Calculated properties

SnZn2ON2 (space group I-4m2)
functional: r²SCAN
shear modulus: 61 GPa
Young's modulus: 161 GPa

ZnIr5NiLi3 (space group Amm2)
functional: r²SCAN
shear modulus: 74 GPa
Young's modulus: 197 GPa

Li2CuTaTe4 (space group P-42m)
functional: r²SCAN
shear modulus: 7 GPa
Young's modulus: 17 GPa

NiBe2O3 (space group P-4m2)
functional: r²SCAN
shear modulus: 113 GPa
Young's modulus: 289 GPa

Ti9Sc8ZnN18 (space group C2/m)
functional: r²SCAN
shear modulus: 185 GPa
Young's modulus: 446 GPa

GaZnNi3Ge (space group P-6m2)
functional: r²SCAN
shear modulus: 74 GPa
Young's modulus: 191 GPa

Sc2Hf3BP3 (space group P63/mcm)
functional: GGA-PBEsol
shear modulus: 105 GPa
Young's modulus: 255 GPa

K2Pt2Ge (space group P-3m1)
functional: r²SCAN
shear modulus: 5 GPa
Young's modulus: 14 GPa

NbNiSbO6 (space group P-42_1m)
functional: r2SCAN+U
shear modulus: 84 GPa
Young's modulus: 219 GPa

Na5Sr6Mg7 (space group P-3m1)
functional: r²SCAN
shear modulus: 9 GPa
Young's modulus: 23 GPa

dirubidium peroxide (space group Immm)
functional: r²SCAN
shear modulus: 11 GPa
Young's modulus: 29 GPa

AlCd2CuSe4 (space group I-42m)
functional: r2SCAN+rVV10
shear modulus: 20 GPa
Young's modulus: 54 GPa

TiRe2Al (space group Fm-3m)
functional: r²SCAN
shear modulus: 61 GPa
Young's modulus: 169 GPa

AlMn4Si3 (space group R3)
functional: r²SCAN
shear modulus: 83 GPa
Young's modulus: 213 GPa

PbCaSe2 (space group P4/mmm)
functional: r2SCAN+rVV10
shear modulus: 31 GPa
Young's modulus: 79 GPa

double perovskite MnNiTl2O6
functional: r2SCAN+U
shear modulus: 77 GPa
Young's modulus: 203 GPa

CsAgF2 (space group P4/mmm)
functional: r²SCAN
shear modulus: 15 GPa
Young's modulus: 39 GPa

Na5Ca4As4O16F (space group I-4)
functional: r²SCAN
shear modulus: 35 GPa
Young's modulus: 91 GPa

LiIn4Se5 (space group P-3m1)
functional: r²SCAN
shear modulus: 12 GPa
Young's modulus: 29 GPa

CdCs6GeSb4 (space group P2_1/m)
functional: r²SCAN
shear modulus: 4 GPa
Young's modulus: 10 GPa

YTe3 (space group Cmcm)
functional: r2SCAN+rVV10
shear modulus: 25 GPa
Young's modulus: 64 GPa

C40 vanadium disilicide
functional: r²SCAN
shear modulus: 163 GPa
Young's modulus: 379 GPa
measured: shear modulus = 147.9 GPa (single crystal, Hill average of measured single-crystal elastic constants), Young's modulus = 331 GPa

BeV2B5 (space group Cm)
functional: r²SCAN
shear modulus: 223 GPa
Young's modulus: 511 GPa

Ra2BaCoO6 (space group C2/c)
functional: r2SCAN+U
shear modulus: 20 GPa
Young's modulus: 53 GPa

ZnV2O6 (space group Pbcn)
functional: r²SCAN
shear modulus: 61 GPa
Young's modulus: 163 GPa

ordered Hg0.5Cd0.25Zn0.25S (space group I-42m)
functional: r2SCAN+rVV10
shear modulus: 18 GPa
Young's modulus: 48 GPa

HgTaHS2 (space group R3m)
functional: r2SCAN+rVV10
shear modulus: 23 GPa
Young's modulus: 60 GPa

ZrRhSn (space group Cm)
functional: r²SCAN
shear modulus: 62 GPa
Young's modulus: 161 GPa

Na3AsTe3 (space group P213)
functional: r2SCAN+rVV10
shear modulus: 8 GPa
Young's modulus: 22 GPa

cubic NbSrO3
functional: r²SCAN
shear modulus: 90 GPa
Young's modulus: 233 GPa

TaCoO4 (space group P-42_1m)
functional: r²SCAN
shear modulus: 123 GPa
Young's modulus: 318 GPa

Cd3Ag2SiSe6 (space group Cc)
functional: r2SCAN+rVV10
shear modulus: 16 GPa
Young's modulus: 43 GPa